Calculated properties

According to rev-vdW-DF2, monoclinic NbO$_{2}$(OCN) (P2$_{1}$, no. 4) has a mean atomic volume of 15 Å^3/atom.

At the PBE level, monoclinic YCBr (C2/m, no. 12) shows a mean atomic volume of 24 Å^3/atom.

According to r2SCAN+rVV10, BaMgRh2H4 (P4/mmm) has a mean atomic volume of 12 Å^3/atom.

At the r2SCAN+rVV10 level, rhombohedral Tl$_{2}$Ge$_{2}$Te$_{3}$ (R-3m, no. 166) shows a mean atomic volume of 30 Å^3/atom.

At the PBE level, In3AsTeSe2 (Pmm2) shows a mean atomic volume of 33 Å^3/atom.

At the r2SCAN+rVV10 level, cubic intermetallic RaPdPb (P2$_{1}$3, no. 198) shows a mean atomic volume of 33 Å^3/atom.

According to r2SCAN+U, rhombohedral NiMnPo$_{2}$O$_{6}$ (R3, no. 146) has a mean atomic volume of 13 Å^3/atom.

At the HSE06 level, orthorhombic Rb$_{2}$P$_{2}$S$_{6}$ (Immm, no. 71) shows a mean atomic volume of 30 Å^3/atom.

At the r2SCAN level, monoclinic Rb$_{2}$MgSiS$_{4}$ (C2, no. 5) shows a mean atomic volume of 29 Å^3/atom.

At the r2SCAN level, CaMgCu3Zn (P-6m2) shows a mean atomic volume of 17 Å^3/atom.

At the r2SCAN level, tetragonal In$_{2}$SeS (P4/mmm, no. 123) shows a mean atomic volume of 24 Å^3/atom.

According to r2SCAN+rVV10, orthorhombic NaCuCO$_{3}$ (Pnma, no. 62) has a mean atomic volume of 11 Å^3/atom.

According to r2SCAN+rVV10, trigonal SrAs$_{2}$O$_{6}$ (P-31m, no. 162) has a mean atomic volume of 12 Å^3/atom.

According to r2SCAN, half-Heusler TiIrSb (F-43m) has a mean atomic volume of 19 Å^3/atom.

According to r2SCAN, RbCu3Te3 (P63/m) has a mean atomic volume of 26 Å^3/atom.

At the r2SCAN level, monoclinic Cd$_{2}$ZnTeO$_{6}$ (P2$_{1}$/c, no. 14) shows a mean atomic volume of 12 Å^3/atom.

According to r2SCAN+D4, N2BrCl (Pmma) has a mean atomic volume of 29 Å^3/atom.

According to r2SCAN, TaCr3H8 (Pm-3m) (no spin) has a mean atomic volume of 6 Å^3/atom.

According to r2SCAN, tetragonal LuOI (P4/nmm, no. 129) has a mean atomic volume of 24 Å^3/atom. In experiments on it, the volume is 22.80 Å³/atom (293 K, diffraction).

At the r2SCAN+rVV10 level, B1 BaO shows a mean atomic volume of 21 Å^3/atom.

According to r2SCAN, hexagonal Sc$_{2}$CSb (P6$_{3}$/mmc, no. 194) has a mean atomic volume of 18 Å^3/atom.

According to r2SCAN, HfTiOs2 (P4/mmm) has a mean atomic volume of 16 Å^3/atom.

According to r2SCAN+U, wolframite-type MgWO4 (P2/c) has a mean atomic volume of 11 Å^3/atom. Measurements on it find a volume of 10.98 Å³/atom (diffraction).

According to r2SCAN+rVV10, rhombohedral nickel telluride NiTe (R3m, no. 160) has a mean atomic volume of 19 Å^3/atom. As measured, NiTe (P63/mmc) has a volume of 18.45 Å³/atom (diffraction).